Simulation summary

formula  symmetry  system  functional  calculated bandgap energy [eV]  measured
WMo3C4  Imm2, #44  (100)-oriented surface, 4.3 Å thick film  DFT-r2SCAN  0.00  -
trisilicon tetranitride (Si3N4)  -  (0001)-cut slab, thickness: approx. 7 Å  HSE06@PBE  3.34  -
AgTlTe  Pnma  (010) surface, 9.9 Å film  HSE06@PBE  1.81  -
Bi2Te3  R-3m  sheet, 3 layers  revPBE+D3(BJ)  0.54  Bi2Te3 (rhombohedral tetradymite, R-3m): band gap = 0.14 eV (film, 10 layers, 300 K, ARPES)
LuScAu2Sn2  P-4m2  -  DFT-HSE06  0.24  -
CoRu3Si8  Pm-3m, #221  -  DFT (LDA)  0.00  -
ZnSnAsSb  R3m  -  PBE+D3(BJ)  0.00  -
SnGeSeTe  R3m, #160  (11-20)-oriented surface, 4.2 Å thick film  DFT (LDA)  0.83  -